{"formula": "AlCoIrTi", "sg": "No. 47", "xc": "r2SCAN", "atomic volume [Å³ per atom]": 13.5}
{"formula": "BaS2Se4Sr5", "sg": "No. 12", "xc": "PBEsol", "atomic volume [Å³ per atom]": 29.5}
{"formula": "MoZr5", "sg": "No. 12", "xc": "PET-OMat-S (machine-learned potential)", "atomic volume [Å³ per atom]": 21.8}
{"formula": "BaMg2P2", "sg": "No. 139", "xc": "PBEsol", "atomic volume [Å³ per atom]": 23.3}
{"formula": "AgH6IrKRb", "sg": "No. 216", "xc": "MS1", "atomic volume [Å³ per atom]": 14.1}
{"formula": "tetragonal zircon bismuth vanadate", "sg": "No. 141", "case": "+2.25% (001) biaxial strain", "xc": "r2SCAN", "atomic volume [Å³ per atom]": 14.8, "measured": "unstrained BiVO4 (I41/amd): volume = 14.63 Å³/atom (diffraction)"}
{"formula": "HfTaPt10", "sg": "C2/m", "case": "-2% biaxial strain in the (001) plane", "xc": "CHGNet 0.3.0 (machine-learned potential)", "atomic volume [Å³ per atom]": 16.0}
{"formula": "CrNb5", "sg": "No. 65", "case": "pressure: 15 GPa", "xc": "r2SCAN", "atomic volume [Å³ per atom]": 15.8}
{"formula": "Hg7SSe7Zn", "sg": "No. 156", "xc": "r²SCAN+SOC", "atomic volume [Å³ per atom]": 28.0}
{"formula": "As6Ga5In3P2", "sg": "No. 160", "case": "pressure: 3 GPa", "xc": "r²SCANh+SOC", "atomic volume [Å³ per atom]": 23.1}
{"formula": "Ga2LiRbS4", "sg": "No. 82", "xc": "r2SCAN", "atomic volume [Å³ per atom]": 23.8}
{"formula": "CaGeSr", "sg": "No. 216", "xc": "PET-OMat-S (machine-learned potential)", "atomic volume [Å³ per atom]": 34.6, "measured": "CaGeSr (Pnma): volume = 30.77 Å³/atom (diffraction)"}
{"formula": "Hg4S2SeTe", "sg": "No. 115", "xc": "PET-MAD-S 1.6 (machine-learned potential)", "atomic volume [Å³ per atom]": 29.2}
{"formula": "Al3AsInP2Sb", "sg": "No. 1", "xc": "PET-OMat-S (machine-learned potential)", "atomic volume [Å³ per atom]": 24.8}
{"formula": "triclinic magnesium pyrovanadate", "case": "-2% (010) biaxial strain", "xc": "PET-MAD-S 1.6 (machine-learned potential)", "atomic volume [Å³ per atom]": 11.8, "measured": "unstrained Mg2V2O7 (P-1): volume = 12.13 Å³/atom (diffraction)"}
{"formula": "Cs2ZrBr5I", "sg": "I4mm", "xc": "PET-MAD-S 1.6 (machine-learned potential)", "atomic volume [Å³ per atom]": 38.1}